DFT results

Within r2SCAN, the (001) surface of Cr3Ni12Zn (P4/mmm) is found to have a surface energy of 2.2 J/m2. Within r2SCAN, the (111) surface of Y2Pt3In5 (Cmc21) is found to have a surface energy of 1.2 J/m2. alpha-As<sub>4</sub>S<sub>4</sub> was studied in r2SCAN+rVV10, where its volume equals 25 Å³/atom. Experimentally, it has a volume of 25.03 Å³/atom (293 K, diffraction). AuZn<sub>4</sub> (I4/m, #87) was studied in r2SCAN, where its shear modulus equals 21 GPa and its Young's modulus equals 59 GPa. Within r2SCAN+rVV10, Ga2S3 (P-3m1) is found to have a density of 4.09 g/cm³, an energy above competing phases of 148 meV/atom and a cohesive energy of 3.73 eV/atom. In the lab, Ga2S3 (Cc) shows a density of 3.7 g/cm³ and a cohesive energy of 3.92 eV per atom (heats of formation). Within rev-vdW-DF2, YInSe<sub>3</sub> (R3m, #160) is found to have a formation energy of -1.2 eV/atom. The magnesium interstitial (Mg<sub>i</sub>) in Sc<sub>2</sub>Zr<sub>3</sub>N<sub>4</sub> (P-3m1, #164) was studied in r2SCAN, where its binding energy of one added Mg atom equals -4.46 eV, its voltage for one added Mg atom equals -2.23 V, its volume that one added Mg atom takes up equals 19.1 Å³ and its change of the cell's net moment with one Mg atom added equals -3.7 μB. Within r2SCAN+rVV10, Mg7Cd16Zn8WSe32 (P1) is found to have a shear modulus of 16 GPa and a Young's modulus of 44 GPa. Within r2SCAN+rVV10, the (010) surface of YReB4 (Pbam) is found to have a work function of 4.2 eV. The (001) surface of Ag2MgGeS4 (I-4) was studied in r2SCAN+rVV10, where its surface energy equals 0.7 J/m2. Within PBEsol, Nb5Si3 (I4/mcm) is found to have a density of 7.20 g/cm³, an energy above competing phases of -55 meV/atom and a states at Fermi level of 0.40 per eV per atom. As measured, it has a density of 7.16 g/cm³. Within an estimate of Ce³⁺'s light (r2SCAN+U ΔSCF and a learned potential's force constants), Ba<sub>2</sub>CdBr<sub>6</sub> (P2<sub>1</sub>/c, #14) is found to have an estimated Stokes shift of Ce³⁺ of 0.17 eV and an estimated width of each of Ce³⁺'s two emission bands at 300 K of 158 meV. Within r2SCAN, CrNiRh<sub>2</sub> (P4/mmm, #123) is found to have a bulk modulus of 203 GPa. Tm<sub>3</sub>Cu<sub>3</sub>Sb<sub>4</sub> (I-43d, #220) was studied in r2SCAN (remark: 4f moments left out), where its magnetic moment equals 0.0 μB/atom. Within r2SCAN, CdCN<sub>2</sub> (I-42d, #122) is found to have a shear modulus of 7 GPa and a Young's modulus of 20 GPa. V<sub>16</sub>H (P-4m2, #115) (nonmagnetic calculation) was studied in r2SCAN, where its volume equals 13 Å³/atom. VIn<sub>17</sub>Al<sub>18</sub>P<sub>36</sub> (Pm, #6) was studied in PBEsol, where its bulk modulus equals 77 GPa. Within HSE06, SnGeTe<sub>2</sub> (Pm, #6) is found to have a theoretical band gap of 0.3 eV. Ni<sub>4</sub>InSb (P-6m2, #187) was studied in r2SCAN, where its bulk modulus equals 162 GPa. Within r2SCAN, TbPd5In2 (I4/mmm) (remark: 4f moments left out) is found to have a magnetic moment of 0.0 μB/atom. CsCl-type CaPd(211) was studied in r2SCAN, where its surface energy equals 0.8 J/m2. Within the study of doping limits (r2SCAN, against HSE06's band edges), AgCu<sub>2</sub>PS<sub>4</sub> (Pmn2<sub>1</sub>, #31) is found to have a n-type doping limit below the conduction-band bottom of 1.47 eV and a higher doping limit of 1.47 eV. Within evGW0, La<sub>3</sub>Ag<sub>3</sub>Sb<sub>4</sub> (I-43d, #220) is found to have a theoretical band gap of 0.9 eV. Dy<sub>2</sub>Se<sub>3</sub> (Pnma, #62) was studied in HSE06+D3, where its formation energy equals -2.2 eV/atom. In experiments on Dy2Se3 (phase not stated), the formation enthalpy is -964 kJ/mol (direct synthesis calorimetry).